First-principles data

formula; symmetry; case; theory; remark; result; experimental value
Si2GeSn; Fmm2; +0.5% uniaxial strain along [001]; DFT-r2SCAN; -; "a-axis lattice constant 4.046 Å; b 9.689 Å; unit-cell parameter c 10.39 Å; crystal density 4.038 g/cm3; mean NN distance 2.449 Å; d_min(Ge–first shell) 2.427 Å"; -
NiCuAl; Cmcm; +2.4% biaxial strain in the (010) plane; vdW-DF3-opt1; -; atomic volume 11.9 A^3/atom; -
Fr2Li2ZnCuPo4; C222, No. 21; -; PET-MAD-S 1.6 (machine-learned potential); -; "transverse elastic wave velocity in the polycrystal 1.499 km/s; Debye temperature from elastic wave velocities 152.8 K"; -
Al5P3BiSb; R3m; -; DFT-HSE06; -; calculated energy gap 0.28 eV; -
LiVS3; Cm, No. 8; -; PBEsol+DMFT; -; "max. long-lived d moment (PM state) 0.000 μ_B; largest unscreened (instantaneous) d-shell local moment 1.709 μ_B"; -
ordered MoSe1.5Te0.5; P-6m2, No. 187; -; DFT (LDA); -; calculated lowest direct bandgap 0.717 eV; MoSe1.5Te0.5 (alloy, P63/mmc): optical gap 1.42 eV (1 layer, photoluminescence peak)
MgZrF6; Fm-3m, No. 225; -; DFT-PBEsol; -; lowest optical phonon frequency at Γ (imaginary shown as negative) 23.81 1/cm; -
brookite TiO2; -; applied [100]–[001] shear of +6.75%; DFT-HSE06; -; calculated energy gap 3.95 eV; unstrained TiO2 (brookite, Pbca): band gap 3.0 eV
In5GaP5Bi; Pmm2; -; PET-MAD-S 1.6 (machine-learned potential); -; bulk modulus B_0 61 GPa; -
Sr3ZnO; Pm-3m; -; DFT-r2SCAN; -; formation energy from the elements -1.19 eV/atom; -
MgTiIrAl; F-43m, No. 216; -; DFT-PBEsol; -; formation energy from the elements -0.65 eV/atom; -
Hf3Zn; P4/mmm; -; PET-OMat-S (machine-learned potential); -; "C44 82.31 GPa; Poisson's ratio ν_H in the Hill approximation 0.280; longitudinal wave speed c_L in a polycrystal 3.812 km/s; transverse elastic wave velocity in the polycrystal 2.108 km/s; Debye temperature from elastic wave velocities 256.0 K"; -
ordered Sn0.5Si0.5O2; C222_1, No. 20; -; DFT-r2SCAN; doubtful: two programs disagree under PBEsol; Poisson's ratio ν_H in the Hill approximation 0.047; -
SrCa2Sb2; P-3m1, No. 164; -; DFT (LDA); -; CBM effective mass 0.53 mₑ; -
Cs2Mg2SnTe4; C2/m, No. 12; -; PET-OMAD-S (machine-learned potential); -; atomic volume 36.7 A^3/atom; -
cubic perovskite RbVF3; -; -; MS-PBEl; -; calculated energy gap 2.70 eV; -
WPt; Pmma, No. 51; -; BLYP; -; "electronic density of states near the Fermi level (within about 0.2 eV) 0.660 states/eV per atom; ⟨v_F⟩ 4.042 10⁵ m/s"; -
CaLaS2; R-3m, No. 166; -; DFT-r2SCAN; -; atomic volume 24.3 A^3/atom; -
CsHSe; Ama2, No. 40; -; DFT-PBEsol; -; atomic volume 31.4 A^3/atom; -
ordered Mg0.75Hg0.25O; P-6m2, No. 187; -; AM05; -; "C13 83.04 GPa; C33 184.9 GPa; C44 48.72 GPa; Poisson's ratio ν_H in the Hill approximation 0.415"; -
LaIr2B2N; I4/mmm, No. 139; under uniaxial strain of +0.8% in the [001] direction; DFT-r2SCAN; without LO-TO splitting; ω_max(Γ) 1046 1/cm; -
TiTa4NbC6; P3m1, No. 156; -; DFT-PBEsol; -; formation energy from the elements -0.73 eV/atom; -
La2Al2O2Se3S; Pmc2_1, No. 26; -; SevenNet-0 (machine-learned potential); -; formation energy from the elements -2.12 eV/atom; -
CrSnO2; P6_3/mmc, No. 194; +0.75% equibiaxial strain in (11-20); DFT-HSE06; -; atomic volume 13.3 A^3/atom; -